DFT results

Within r2SCAN, Si$_2$Ge$_3$C (No. 156) is found to have a volume of 18.1 Å³ per atom.
the strontium chromium oxide SrCr$_2$O$_5$ (No. 11) was studied in WC, where its net moment equals 0.00 μB per atom.
Within PET-OMat-S (machine-learned potential), TaCr$_8$ intermetallic (No. 139) (remark: without LO-TO splitting) is found to have a top optical phonon of 360 cm⁻¹.
magnesium tetraboride (No. 62) (-1.2% biaxial strain in the (100) plane) was studied in HSE06, where its calculated band gap equals 0.73 eV.
NiAg$_3$Cu$_4$ intermetallic (No. 25) was studied in EAM (force field), where its shear modulus (Hill average) equals 25.59 GPa, its Young's modulus (Hill average) equals 71.44 GPa, its Poisson's ratio (Hill average) equals 0.396, its longitudinal speed of sound in a polycrystal equals 3.987 km/s, its transverse speed of sound in a polycrystal equals 1.656 km/s and its elastic Debye temperature equals 230.6 K.
Within rVV10, C$_4$H$_5$N$_3$O$_5$ (No. 2) (at 3 GPa) is found to have a volume of 8.4 Å³ per atom. In experiments on C4H5N3O5 (P-1) at ambient pressure, the volume is 9.84 Å³/atom (170 K, diffraction).
LuAgSSe (C2/m) was studied in r2SCAN, where its mean electron mass equals 0.23 electron masses.
Within rVV10, C$_{10}$H$_{10}$F$_6$ClN$_2$P (No. 12) is found to have a volume of 11.4 Å³ per atom.
1T-niobium(IV) sulfide (No. 164) (at 1.5 GPa) was studied in HSE06+D3(BJ), where its volume equals 17.3 Å³ per atom.
Within r2SCAN, Pb$_2$AuO$_2$I (No. 166) is found to have a hole mass (harmonic mean over directions) of 0.988 m_e, a shear modulus (Hill average) of 8.96 GPa, a Young's modulus (Hill average) of 25.47 GPa, an elastic constant C11 of 66.69 GPa and an elastic constant C12 of 43.19 GPa.
TeSe (F-43m) was studied in PET-OMAD-S (machine-learned potential), where its volume equals 36.8 Å³ per atom.
Within MACE-MPA-0 (machine-learned potential), Nb$_5$IrGa$_2$ intermetallic (No. 139) is found to have a volume of 17.0 Å³ per atom.